Simulation summary

rVV10 gives β-magnesium molybdate a volume of 13.7 Å³ per atom. When it is measured, the volume is 13.23 Å³/atom (293 K, diffraction).
r2SCAN-L predicts that I6Pb5S2 in C2/m has a volume of 37.6 Å³ per atom. When it is measured, the volume is 35.26 Å³/atom (diffraction).
r2SCANh predicts that copper aluminum ditelluride in I-42d has a volume of 27.4 Å³ per atom.
r2SCANh gives EuGeLi2S4 in I-42m a volume of 20.6 Å³ per atom.
PBE0 gives B5CdK3O10 in P21/c (remark: it relaxed far from the starting structure) a volume of 14.5 Å³ per atom. Experiment gives it a volume of 13.75 Å³/atom (296 K, diffraction).
MS2 predicts that LiSAF in P-31c has a volume of 12.7 Å³ per atom.
BEEF-vdW predicts that C15 YIr2 in Fd-3m has a volume of 18.3 Å³ per atom. As measured, YIr2 (Fd-3m) has a volume of 17.75 Å³/atom (diffraction).
revPBE predicts that indium fluoride in R-3c has a volume of 17.5 Å³ per atom. In the lab, it shows a volume of 15.19 Å³/atom (diffraction).
revPBE+D3 predicts that bcc cesium has a volume of 117.9 Å³ per atom. As measured, Cs (Im-3m) has a volume of 111.66 Å³/atom (78 K, diffraction).
rVV10 gives hcp ruthenium in P63/mmc a volume of 14.2 Å³ per atom. Measurements on it find a volume of 13.55 Å³/atom (diffraction).
PET-MAD (a learned potential that was trained on r2SCAN), at its own relaxed structure and not DFT's gives monoclinic germanium phosphide a volume of 22.3 Å³ per atom. In experiments on it, the volume is 20.75 Å³/atom (90 K, diffraction).
PBE+D3 gives InPS4 in I-4 a volume of 23.7 Å³ per atom. In the lab, InPS4 (I-4) shows a volume of 23.87 Å³/atom (diffraction).